DFT results

## Zn3CdSSe2Te (space group P1, triclinic)
PBEsol results
hole conductivity effective mass (directional harmonic mean): 0.216 mₑ
polycrystalline shear modulus in the Voigt-Reuss-Hill approximation: 24.24 GPa
Young's modulus (Voigt–Reuss–Hill average): 64.07 GPa
Γ-point frequency of the computational cell's topmost phonon branch: 291.1 cm-1
ΔE_mix vs. I-4 Zn4SSe2Te and I-4 Cd4SSe2Te: 6.067 meV atom⁻¹
Poisson's ratio ν_H in the Hill approximation: 0.322

## Mg2ScSn (space group P4/mmm, tetragonal), (001)-plane biaxial strain: +1.2%
r2SCAN results
remark: without LO-TO splitting
highest Γ-point phonon frequency: 271 cm-1

## NbTaV (space group Imma, orthorhombic)
LDA results
remark: doubtful: it includes the strain energy of another functional's geometry
ΔE_mix vs. Fd-3m NbV2 and Fd-3m NbTa2: 11.82 meV atom⁻¹

## wolframite NiWO4, (100)-plane biaxial strain: +3%
BLYP+U results
remark: not the ground state
largest local magnetic moment (spin contribution): 1.782 Bohr magnetons
lab value: unstrained NiWO4 (P2/c): ordered moment = 2.25 μB (single crystal, for Ni, single-crystal neutron diffraction)

## Sr6Sb2AsBr3 (space group C2/m)
r2SCAN+D3(BJ) results
remark: doubtful
average electron effective mass: 0.29 mₑ

## Mg2TiO4 (space group C2/m, monoclinic)
LDA results
average volume per atom: 11.4 Å³/atom

## PdAs2 (space group C2/c)
PBEsol results
remark: without LO-TO splitting
highest Γ-point phonon frequency: 268 cm-1

## TiPTe (space group Immm, orthorhombic)
PBEsol results
heat of formation: -0.82 eV/atom

## TiMoSSe3 (space group P3m1, trigonal), (0001)-plane biaxial strain: -0.8%
GFN1-xTB (tight binding) results
remark: doubtful: it relaxed to a cell whose proportions differ from the given one's by over 8%
average volume per atom: 19.0 Å³/atom

## ErCoCu (space group Imma, orthorhombic)
PBEsol results
density of states within about 0.2 eV of the Fermi energy: 2.329 states/eV per atom
spin polarization near E_F: -83.63 %
largest local magnetic moment (spin contribution): 2.461 Bohr magnetons

## W2PtPd3 (space group Pmm2, orthorhombic)
r2SCAN results
lattice parameter a: 2.760 Å
unit-cell parameter b: 3.940 Å
c lattice constant: 8.226 Å
ρ_calc: 16.37 g/cm3
mean NN distance: 2.719 Å

## Ba2PdCuP2 (space group P-6m2, hexagonal)
HSE06 results
average volume per atom: 24.0 Å³/atom

## BeCdSn2P4 (space group I-4, tetragonal)
r2SCAN results
computed energy band gap: 1.18 eV

## BaWSe4 (space group I41/amd, tetragonal), (001)-plane biaxial strain: +1%
r2SCAN results
lattice strain perpendicular to the (001) planes: -0.392 %

## InAsO4 (space group Cmmm, orthorhombic)
RPA@r2SCAN results
heat of formation: -1.53 eV/atom
lab value: InAsO4 (phase not stated): formation enthalpy = -233.8 kcal/mol (298 K)

## BaLa3Zn2 (space group P4mm)
HISS results
average volume per atom: 34.5 Å³/atom